Computed values

According to HSE06, LaInSe2 (space group R-3m) has a theoretical VBM–CBM gap of 1.66 eV.

According to r2SCAN, the (110) surface of In2Se (space group C2/m) (7.8 Å film) has a theoretical VBM–CBM gap of 0.00 eV.

According to r2SCAN, SrTe3 (space group P-42_1m) has a theoretical VBM–CBM gap of 0.88 eV.

According to HSE06, the (110) face of YAgCuIn (space group F-43m) (film thickness 4.8 Å) has a theoretical VBM–CBM gap of 0.00 eV.

At the MS2 level, KLi2As (space group R-3m) shows a theoretical VBM–CBM gap of 0.84 eV.

According to r2SCAN+rVV10, W2Cr4GeSi (space group P4/mmm) has a theoretical VBM–CBM gap of 0.00 eV.

According to WC, a (111) slab of Ti3Ga (thickness ≈ 9 Å, Zn substituted for the outermost Ga) has a theoretical VBM–CBM gap of 0.00 eV.

At the r2SCAN+D3(BJ) level, the (010) face of CuGeO3 (space group P2_1/c) (film thickness 10.1 Å) shows a theoretical VBM–CBM gap of 1.01 eV. In the lab, bulk CuGeO3 (orthorhombic chain germanate, Pmma) shows a band gap of 3.5 eV (optical absorption).

According to rVV10, TaPtSe3Te (space group Cm) has a theoretical VBM–CBM gap of 0.00 eV.

According to MS1, the (110) surface of YScZnIn (space group F-43m) (7.5 Å film) has a theoretical VBM–CBM gap of 0.00 eV.

At the HSE12s level, AgSn4Sb5 (space group I4/mmm) shows a theoretical VBM–CBM gap of 0.00 eV.

At the PBEsol level, the (100) face of ε-HFeO2 (film thickness 8.3 Å) (remark: doubtful: the gap is so narrow that the bands may be crossed or inverted) shows a theoretical VBM–CBM gap of 0.02 eV.

At the HSEsol level, the (010) face of KRuPb2O6 (space group P2_1/c) (film thickness 9.4 Å) shows a theoretical VBM–CBM gap of 0.00 eV.

At the r2SCAN level, the (001) face of CrCu8 (space group I4/mmm) (film thickness 3.6 Å) shows a theoretical VBM–CBM gap of 0.00 eV.

According to HSE06, TiZnGa (space group P-6m2) has a theoretical VBM–CBM gap of 0.00 eV.

According to PBEsol0, Ba4TeSe3 (space group Im-3m) has a theoretical VBM–CBM gap of 2.44 eV.